Zn₃MgSTe₃ (space group Amm2, orthorhombic), +2% strain applied along the [100] axis by TPSSh => computed smallest direct gap 1.276 eV
AgK₅O₂Se (space group P4/mmm, tetragonal) by HISS => computed smallest direct gap 3.468 eV, hole mass (harmonic mean over directions) 1.672 m_e, shear modulus (Hill average) 12.10 GPa, Young's modulus (Hill average) 31.55 GPa, elastic constant C11 49.06 GPa, elastic constant C12 8.87 GPa
InVO₄ (indium vanadium oxide) (space group I4₁/a, tetragonal), strained +1.5% in shear between [100] and [001] by B1WC => computed smallest direct gap 3.194 eV
C₅FeSe₅ (space group C2/c, monoclinic) by r²SCAN0 => computed smallest direct gap 3.281 eV
rock-salt CaO (space group Fm3̄m, cubic), -1.2% strain applied along the [110] axis by GGA-PBEsol => computed smallest direct gap 3.882 eV [experiment: unstrained CaO (NaCl structure, Fm-3m): smallest direct gap 6.88 eV (2 K, at X)]
La₂SnBr₂ (lanthanum tin bromide) (space group R3̄m, rhombohedral), under biaxial strain of +2% in the (0001) plane by HSE12 => computed smallest direct gap 1.190 eV
La2S2Se (space group R-3m) by HSE06+D3(BJ) => computed smallest direct gap 3.662 eV
Cu2ZnGeS2Se2 (space group P1), on the lattice of Cu2ZnSnS2Se2 by GGA-PBEsol (remark: doubtful: the gap is so narrow that the bands may be crossed or inverted) => computed smallest direct gap 0.103 eV [experiment: Cu2ZnGeS2Se2 (alloy, I-4): band gap 1.69 eV (film, external quantum efficiency edge)]